## intermetallic HfFe4Ag [F-43m, cubic]
PET-OMat-S (machine-learned potential) results
VRH shear modulus G: 80.41 GPa
Hill-averaged Young's modulus: 194.5 GPa
C11: 204.3 GPa
C12: 65.33 GPa
C44: 88.65 GPa
ν_H: 0.210

## magnesium yttrium selenide MgY2Se4 [I-4, tetragonal]
r2SCAN results
VRH shear modulus G: 4.65 GPa
Hill-averaged Young's modulus: 13.00 GPa
C11: 22.03 GPa
C12: 20.81 GPa
C13: 17.96 GPa

## hafnium tin zirconium sulfide HfSn2ZrS8 [C2/m, monoclinic]
PET-OMAD-S (machine-learned potential) results
VRH shear modulus G: 27.25 GPa
Hill-averaged Young's modulus: 67.16 GPa
ν_H: 0.232
polycrystalline longitudinal sound velocity: 4.106 km/s
transverse wave speed c_T in a polycrystalline solid: 2.425 km/s
Debye temperature from elastic constants: 282.1 K

## intermetallic Ni3Ag3Sn2 [P4mm, tetragonal]
PET-OMat-S (machine-learned potential) results
remark: doubtful: it relaxed to a cell whose proportions differ from the given one's by over 8%
VRH shear modulus G: 22.64 GPa
Hill-averaged Young's modulus: 63.06 GPa
C11: 127.4 GPa
C12: 80.12 GPa
C13: 90.78 GPa
C33: 104.5 GPa

## Cd4HgS3Te2 [Cm, monoclinic]
MACE-MPA-0 (machine-learned potential) results
VRH shear modulus G: 14.05 GPa
Hill-averaged Young's modulus: 37.88 GPa
ν_H: 0.348
polycrystalline longitudinal sound velocity: 3.303 km/s
transverse wave speed c_T in a polycrystalline solid: 1.595 km/s
Debye temperature from elastic constants: 171.6 K

## titanium nickel silicide TiNi6Si [P4/mmm, tetragonal]
PET-OMat-S (machine-learned potential) results
VRH shear modulus G: 95.23 GPa
Hill-averaged Young's modulus: 247.1 GPa
C11: 292.8 GPa
C12: 155.1 GPa
C13: 163.4 GPa
C33: 281.8 GPa

## tiemannite (HgSe)
Stillinger-Weber (force field) results
VRH shear modulus G: 18.81 GPa
Hill-averaged Young's modulus: 50.32 GPa
C11: 70.47 GPa
C12: 42.16 GPa
C44: 22.76 GPa
ν_H: 0.338
expt.: shear modulus = 14.8 GPa (isotropic average of measured elastic constants), C11 = 62.2 GPa (ultrasonic wave velocities), C12 = 51.05 GPa (0 K, 10 MHz ultrasonic pulse-echo), C44 = 23.07 GPa (0 K, 10 MHz ultrasonic pulse-echo), Poisson's ratio = 0.361 (isotropic average of measured elastic constants)

## intermetallic TiCr5In2 [P-4m2, tetragonal]
PET-OMat-S (machine-learned potential) results
VRH shear modulus G: 47.53 GPa
Hill-averaged Young's modulus: 123.9 GPa
C11: 213.1 GPa
C12: 30.12 GPa
C13: 64.87 GPa
C33: 202.9 GPa

## intermetallic Ru4Pt3 [I4/mmm, tetragonal]
PET-OMat-S (machine-learned potential) results
VRH shear modulus G: 129.9 GPa
Hill-averaged Young's modulus: 334.8 GPa
C11: 511.9 GPa
C12: 99.32 GPa
C13: 189.1 GPa
C33: 399.1 GPa

## Ba2SH2 [I4/mmm, tetragonal]
PBEsol results
VRH shear modulus G: 18.42 GPa
Hill-averaged Young's modulus: 48.05 GPa
C11: 84.94 GPa
C12: 15.00 GPa
C13: 22.93 GPa

## HfCu4Zn [F-43m]
PET-OMat-S (machine-learned potential) results
VRH shear modulus G: 56.39 GPa
Hill-averaged Young's modulus: 148.2 GPa
C11: 183.4 GPa
C12: 107.1 GPa
C44: 73.25 GPa
ν_H: 0.314

## rubidium gold fluoride RbAuF6 [R-3m, rhombohedral]
PET-MAD-S 1.6 (machine-learned potential) results
VRH shear modulus G: 9.68 GPa
Hill-averaged Young's modulus: 24.68 GPa
C11: 34.71 GPa
C12: 13.47 GPa
C13: 6.53 GPa
C33: 41.97 GPa

## yttrium manganese antimonide Y5Mn3Sb8 [R-3m, rhombohedral]
MACE-MPA-0 (machine-learned potential) results
VRH shear modulus G: 23.71 GPa
Hill-averaged Young's modulus: 60.42 GPa
C11: 77.82 GPa
C12: 24.87 GPa
C13: 33.70 GPa
C33: 61.76 GPa

## intermetallic Cr2Fe3Co2 [Cm, monoclinic]
MACE-MPA-0 (machine-learned potential) results
remark: doubtful: it relaxed to a cell whose proportions differ from the given one's by over 8%
VRH shear modulus G: 75.72 GPa
Hill-averaged Young's modulus: 198.9 GPa
ν_H: 0.313
polycrystalline longitudinal sound velocity: 5.880 km/s
transverse wave speed c_T in a polycrystalline solid: 3.065 km/s
Debye temperature from elastic constants: 452.9 K

## SiSb4Se7 [P-3m1], on the lattice of SiBi4Se7
rVV10 results
VRH shear modulus G: 19.34 GPa
Hill-averaged Young's modulus: 46.93 GPa
C11: 74.05 GPa
C12: 17.12 GPa
C13: 14.57 GPa
C33: 29.30 GPa

## FeRh2In [Pm-3m]
PET-OMat-S (machine-learned potential) results
VRH shear modulus G: 57.25 GPa
Hill-averaged Young's modulus: 154.2 GPa
maximum zone-centre vibrational frequency of the computational cell: 238.3 cm-1
total energy with respect to the Fm-3m-ordered phase: -10.21 meV atom⁻¹
ν_H: 0.347

## MgTe [R3m]
PET-OMat-S (machine-learned potential) results
VRH shear modulus G: 10.90 GPa
Hill-averaged Young's modulus: 29.40 GPa
C11: 48.48 GPa
C12: 27.59 GPa
C13: 21.51 GPa
C33: 53.35 GPa

## intermetallic Cu2NiSn [P4/nmm, tetragonal]
PET-OMat-S (machine-learned potential) results
VRH shear modulus G: 32.65 GPa
Hill-averaged Young's modulus: 90.22 GPa
C11: 171.7 GPa
C12: 86.76 GPa
C13: 121.2 GPa
C33: 139.9 GPa

## scandium iron boride ScFe3B2 [P6/mmm, hexagonal]
PET-OMat-S (machine-learned potential) results
VRH shear modulus G: 75.68 GPa
Hill-averaged Young's modulus: 202.0 GPa
C11: 303.6 GPa
C12: 179.3 GPa
C13: 174.2 GPa
C33: 211.5 GPa

## intermetallic TaCoCu2Al4 [P4/mmm, tetragonal]
MACE-MPA-0 (machine-learned potential) results
remark: doubtful: it relaxed to a cell whose proportions differ from the given one's by over 8%
VRH shear modulus G: 40.93 GPa
Hill-averaged Young's modulus: 112.6 GPa
C11: 204.3 GPa
C12: 127.5 GPa
C13: 141.0 GPa
C33: 152.4 GPa

## Ga5P2AsSb2 [Imm2, orthorhombic]
PBEsol results
VRH shear modulus G: 39.65 GPa
Hill-averaged Young's modulus: 99.00 GPa
ν_H: 0.248
Vickers hardness H_V from an empirical formula: 5.987 GPa
polycrystalline longitudinal sound velocity: 4.827 km/s

## Mg5VO6 [C2/m]
PET-OMat-S (machine-learned potential) results
VRH shear modulus G: 110.3 GPa
Hill-averaged Young's modulus: 263.4 GPa
ν_H: 0.194
polycrystalline longitudinal sound velocity: 8.770 km/s
transverse wave speed c_T in a polycrystalline solid: 5.404 km/s
Debye temperature from elastic constants: 828.5 K

## Te2BiAsCl2 [Cm, monoclinic]
PET-MAD-S 1.6+D3(BJ) (machine-learned potential) results
VRH shear modulus G: 12.42 GPa
Hill-averaged Young's modulus: 31.11 GPa
ν_H: 0.252

## HgGeTeO6 [P312, trigonal]
SevenNet-l3i5 (machine-learned potential) results
VRH shear modulus G: 32.32 GPa
Hill-averaged Young's modulus: 88.12 GPa
C11: 225.4 GPa
C12: 117.8 GPa
C13: 59.22 GPa
C33: 120.2 GPa